DFT results

| Crystal | Symmetry | Case | Functional | Remark | Workfunction [eV] | observed |
|---|---|---|---|---|---|---|
| N2TeU2 (101) | No. 139 | 11.0-Å-thick slab | PBEsol+SOC | - | 2.27 | - |
| Rh4NiZn | C2/m | (010) surface, 7.9 Å film | PBEsol | - | 4.41 | - |
| monoclinic Bi2Rh (001) | - | 9.3-Å-thick slab | HSE06 | - | 4.38 | - |
| Pd8Ta (100) | No. 139 | 12.4-Å-thick slab | HSE06 | - | 4.65 | - |
| Nb4MoGe3 | I4/mcm | (101) surface, 11.3 Å film | r2SCAN | - | 4.06 | - |
| AlAu2Ca (11-20) | No. 166 | 8.9-Å-thick slab | r²SCAN+D3(BJ)-ATM | - | 4.01 | - |
| Ni7Ge2Si | I4/mmm | (100) surface, 3.6 Å film | PBEsol | - | 4.78 | - |
| YbMgSn | P-62m | (10-10) surface, 19.5 Å film | TASK | - | 2.90 | - |
| BaGaPdSr (11-20) | No. 160 | 6.7-Å-thick slab | PBEsol | - | 2.77 | - |
| CoFe2Ni3 (010) | No. 65 | 15.7-Å-thick slab | r²SCAN+rVV10 | - | 4.80 | - |
| AuCuPt2 (11-20) | No. 194 | 4.1-Å-thick slab | HSE06 | - | 4.76 | - |
| Se4Sn3 (001) | No. 12 | 18.6-Å-thick slab | vdW-DF2 | - | 5.14 | - |
| alpha′-Ag3In (111) | - | 9.6-Å-thick slab | optB86b-vdW | - | 4.59 | - |
| CHf2Mg (11-20) | No. 166 | 4.9-Å-thick slab | PBEsol | - | 3.45 | - |
| alpha-Co (0001) | No. 194 | 13.9-Å-thick slab | LDA | - | 5.41 | work function 5.1 eV (hcp, (0001) face, 300 K, photoemission) |
| Au2Zn3 (10-10) | No. 164 | 11.1-Å-thick slab | r2SCAN | - | 4.49 | - |
| Ni3Ti-type Pd3Zr (0001) | - | 11.5-Å-thick slab | PBEsol | - | 4.76 | - |
| HfN3Y2 (11-20) | No. 164 | 10.0-Å-thick slab | BEEF-vdW | - | 3.13 | - |
| Ti3Mo2Pt | P4/mmm | (110) surface, 8.9 Å film | r²SCAN+SOC | - | 4.38 | - |
| Ge2NiTi (100) | No. 129 | 11.0-Å-thick slab | r2SCAN | - | 4.49 | - |
| Rh2Pt5 | C2/m | (001) surface, 18.2 Å film | LDA | - | 5.36 | - |
| AgMgPdSr (11-20) | No. 160 | 9.2-Å-thick slab | PBEsol | - | 3.51 | - |
| CuInMgTi | - | thin film exposing the (110) face, slab thickness of about 11 Å | HSEsol | - | 4.08 | - |
| CoGaMo (110) | No. 216 | 9.8-Å-thick slab | r²SCAN+rVV10 | - | 4.57 | - |
| Zr3Ni2Si4 | C2/m | (010) surface, 7.8 Å film | HSE06 | - | 4.34 | - |
| AsYZr (100) | No. 129 | 6.1-Å-thick slab | AM05 | - | 2.88 | - |
| Al4Ir5W (110) | No. 123 | 4.1-Å-thick slab | r²SCAN+D3(BJ)-ATM | - | 4.98 | - |
| CuMg5Rh6 (001) | No. 71 | 13.0-Å-thick slab | r2SCAN | - | 4.26 | - |
| Al4Co5W (101) | No. 123 | 10.9-Å-thick slab | SG4 | - | 3.93 | - |
| B2CoCr2 (101) | No. 127 | 9.1-Å-thick slab | PBEsol | doubtful | 4.47 | - |
| Pd5Se (010) | No. 12 | 4.3-Å-thick slab | r²SCAN+D3(BJ) | - | 4.90 | - |
| CaGa2PdPt (100) | No. 129 | 4.1-Å-thick slab | HISS | - | 3.78 | - |